Calculated properties

compound & symmetry & case & expt. & theory & remark & highest Γ-point phonon frequency [1/cm] \\
\hline
ordered Cd₀.₂₅Zn₀.₇₅S & P3m1 & +0.8% strain applied along the [0001] axis & - & PBE & without LO-TO splitting & 322 \\
ordered SnSe₀.₇₅S₀.₂₅ & Pm3̄m & - & - & CHGNet 0.3.0 (machine-learned potential) & without LO-TO splitting & 62 \\
ordered InP₀.₁₂₅As₀.₈₇₅ & I4̄2m & - & - & MACE-MPA-0+D3(BJ) (machine-learned potential) & without LO-TO splitting & 315 \\
Sc₂TaBiN₄ & P6̄m2 & - & - & PET-MAD-S 1.6 (machine-learned potential) & without LO-TO splitting & 666 \\
HgZnSeTe & R3m & -1% uniaxial strain along [11-20] & - & PBE & without LO-TO splitting & 193 \\
LuZrPt₄ & F4̄3m & - & - & PET-OMat-S (machine-learned potential) & without LO-TO splitting & 249 \\
IrPdNi₂Si₄ & Pm & - & - & SevenNet-l3i5 (machine-learned potential) & without LO-TO splitting & 370 \\
ordered Hg₀.₈Mg₀.₂Te & Imm2 & - & - & MACE-MPA-0+D3(BJ) (machine-learned potential) & without LO-TO splitting & 237 \\
ZrTiSe₂Te₂ & - & nanosheet, +3% in-plane biaxial strain & - & PET-MAD-S 1.6 (machine-learned potential) & without LO-TO splitting & 247 \\
LuNiFeO₄ & R3m & - & - & PET-OMat-S (machine-learned potential) & without LO-TO splitting & 645 \\
SnAs₂Te₄ & I4̄m2 & - & - & PET-OMAD-S (machine-learned potential) & without LO-TO splitting & 136 \\
SiO₂ & I4₁/amd & -0.8% strain applied along the [100] axis & unstrained SiO2 (P42/mnm): highest zone-centre phonon = 966.2 cm⁻¹ (Raman) & PBE & without LO-TO splitting & 924 \\